DFT results

Task: estimate the rVV10 result for Sn3Si (space group I-42d).
Answer: average DOS within approximately ±0.2 eV of the Fermi level 0.505 states/eV per atom

Task: estimate the HISS result for In4Al2Ba3 (space group No. 12) (P = 3 GPa).
Answer: computed energy band gap 0.00 eV

Task: estimate the DFT-PBEsol result for SnCuBaF6 (space group No. 5).
Answer: maximum local spin moment 0.682 μ_B

Q: What does DFT-HSE06 give for TaNa2CsSe4 (space group No. 121)?
A: The computed energy band gap is 2.94 eV.

Task: estimate the PET-MAD-S 1.6+D3(BJ) (machine-learned potential) result for C4Br4S3 (space group No. 2).
Answer: K0 10 GPa

Q: What does GAM give for Sn2AlNi9 (space group No. 139) (I4/mmm atomic arrangement with 67% mixed pairs) (remark: doubtful: it includes the strain energy of another functional's geometry)?
A: The energy difference ΔE with respect to the P4/mmm ordered configuration is 8.047 meV per atom.

Task: estimate the DFT-PBEsol result for Sn6S2PoTe3 (space group No. 12).
Answer: mean atomic volume 28.8 Å3/atom

Task: estimate the DFT-HSE06 result for BaMnSb2O8 (space group C2/m) (spins up-up-down).
Answer: total magnetic moment per atom 0.08 μB per atom

Q: What does DFT (LDA) give for rock-salt YSe?
A: The E_f is -1.95 eV per atom.

Q: What does DFT-HSE06 give for Al9NiRu2Ti4 (space group No. 99)?
A: The average DOS within approximately ±0.4 eV of the Fermi level is 0.492 states/eV per atom, the shear modulus (VRH average) is 66.91 GPa, the Hill Young's modulus EH is 173.5 GPa, the C11 is 215.1 GPa, the C12 is 106.5 GPa and the C13 is 108.9 GPa.

Task: estimate the SevenNet-l3i5+D3(BJ) (machine-learned potential) result for wurtzite CuH (-2.4% (0001) biaxial strain).
Answer: mean atomic volume 7.6 Å3/atom
Experiment gives unstrained CuH (P63mc) a volume of 8.36 Å³/atom (diffraction).

Task: estimate the DFT-PBEsol result for In4NP2As (space group No. 156).
Answer: mean atomic volume 23.4 Å3/atom